DFT results

Crystal & Symmetry & Case & Method & Remark & Result & expt. \\
\hline
Cs$_2$PdS$_2$ & No. 71 & - & DFT (r2SCAN) & - & enthalpy of formation -1.1 eV/atom & - \\
CrNi$_7$ & No. 225 & substitutional Pd on the Ni site (next to 12 Ni), site fraction 1/28 & r2SCAN+rVV10 & - & near-Fermi-level density of states (DOS, window half-width ≈ 0.4 eV) 1.204 states/eV per atom; spin polarization ratio near the Fermi energy -24.90 %; net spin magnetization integrated over the cell 28.13 μB; largest single-site spin moment (m$_{max}$) 2.769 μB & - \\
FeCoAs$_4$ & No. 10 & substitutional Pb on the As site (next to 1 As, 2 Co and 1 Fe), site fraction 1/16 & hybrid DFT (HSE06) & - & spin polarization ratio near the Fermi energy 2.54 %; net spin magnetization integrated over the cell 4.933 μB; largest single-site spin moment (m$_{max}$) 1.170 μB & - \\
BaTiV$_2$O$_8$ & No. 12 & substitutional As on the O site (site 1 of 3), site fraction 1/32 & HISS & - & calculated maximum gap around the Fermi energy 1.559 eV; calculated gap between the highest occupied and lowest unoccupied levels 1.001 eV; net spin magnetization integrated over the cell 1 μB; largest single-site spin moment (m$_{max}$) 0.599 μB & - \\
β′-molybdenum(VI) oxide & - & substitutional La on the Mo site (site 2 of 2), site fraction 1/8 & HLE17 & doubtful & calculated maximum gap around the Fermi energy 0.895 eV & undoped MoO3 (orthorhombic layered, Pnma): band gap 3.0 eV \\
scandium sesquisulfide (Sc$_2$S$_3$) & No. 15 & neutral interstitial O, supercell of 30 atoms, under scandium-rich conditions & MS2 & doubtful: it includes the strain energy of another functional's geometry & formation energy -1.1 eV & - \\
NbW$_2$MoCo$_8$ & No. 115 & - & DFT (PBEsol) & - & near-Fermi-level density of states (DOS, window half-width ≈ 0.4 eV) 1.555 states/eV per atom; spin polarization ratio near the Fermi energy -8.91 %; largest single-site spin moment (m$_{max}$) 0.334 μB & - \\
Ru$_2$InSn & No. 123 & neutral Ru on the In site, 32-atom host supercell & DFT (r2SCAN) & - & avg. 1NN radial relaxation around the defect (+ outward, − inward) -0.053 Å; largest displacement magnitude among host-lattice atoms 0.054 Å & - \\
Sc$_4$CuC$_2$Sb & No. 187 & neutral Sb on the Cu site, 32-atom host supercell & hybrid DFT (HSE06) & - & near-Fermi-level density of states (DOS, window half-width ≈ 0.4 eV) 0.357 states/eV per atom & - \\
TiPdCuIn(110) surface & No. 216 & 6.7 Å slab & DFT (r2SCAN) & - & surface energy per unit area 1.6 J/m² & - \\
Nb5V & C2/m & (110) surface, 9.2 Å film & DFT (r2SCAN) & - & near-Fermi-level density of states (DOS, window half-width ≈ 0.2 eV) 1.317 states/eV per atom & - \\
Cs2TcBr6 & Fm-3m & (110) surface, 11.1 Å film & r2SCAN+SOC & - & workfunction 5.5 eV & - \\
Mn$_2$AlSi & No. 123 & neutral Mn vacancy defect, 32-atom host supercell & r2SCAN+rVV10 & doubtful & near-Fermi-level density of states (DOS, window half-width ≈ 0.4 eV) 0.522 states/eV per atom; spin polarization ratio near the Fermi energy -54.51 % & - \\
Ga$_6$P$_2$AsSb$_3$ & No. 1 & neutral As on the Ga site (site 5 of 6), 24-atom host supercell & ωB97X & - & calculated maximum gap around the Fermi energy 4.325 eV; calculated gap between the highest occupied and lowest unoccupied levels 4.325 eV & - \\
AuCu2Sn3 & P63/mmc & Sb substituting for Sn (next to 3 Au and 3 Cu), 1 in 18 & optB88-vdW & - & near-Fermi-level density of states (DOS, window half-width ≈ 0.4 eV) 0.328 states/eV per atom & - \\
MgZnGa$_2$Al$_2$O$_8$ & No. 44 & neutral O vacancy defect (next to 1 Al, 2 Ga and 1 Mg), 28-atom host supercell & GW (G0W0 from r2SCAN) & - & calculated maximum gap around the Fermi energy 3.909 eV; calculated gap between the highest occupied and lowest unoccupied levels 3.909 eV & - \\
IrRh3 & Pm-3m & (111) surface, 4.4 Å film & r2SCAN+SOC & - & workfunction 5.3 eV & - \\
V$_2$Sn(101) surface & No. 139 & 6.1 Å slab & DFT (r2SCAN) & - & calculated E$_g$ 0.0 eV & - \\
VNbO$_4$(001) surface & No. 88 & 7.6 Å slab & HISS & - & electron affinity χ 4.0 eV & - \\
HfZrSbAs & No. 164 & - & DFT (LDA) & - & near-Fermi-level density of states (DOS, window half-width ≈ 0.4 eV) 0.319 states/eV per atom & - \\
RhNi$_3$ & No. 59 & - & PBEsol+DMFT & - & highest long-lived on-site d-electron moment in the paramagnetic (PM) phase 0.297 μB; largest instantaneous d-shell magnetic moment 1.239 μB; quasiparticle mass enhancement factor m*/m$_b$ 1.843 & - \\
GaAl$_3$AsSb$_3$(11-20) surface & No. 156 & 6.4 Å slab & DFT (r2SCAN) & - & electron affinity χ 4.5 eV & - \\
TaIr$_2$Co & No. 40 & - & DFT (PBEsol) & - & near-Fermi-level density of states (DOS, window half-width ≈ 0.4 eV) 0.658 states/eV per atom & - \\
FrLuSe$_2$(11-20) surface & No. 166 & 6.2 Å slab & r2SCAN+rVV10 & - & electron affinity χ 2.2 eV & - \\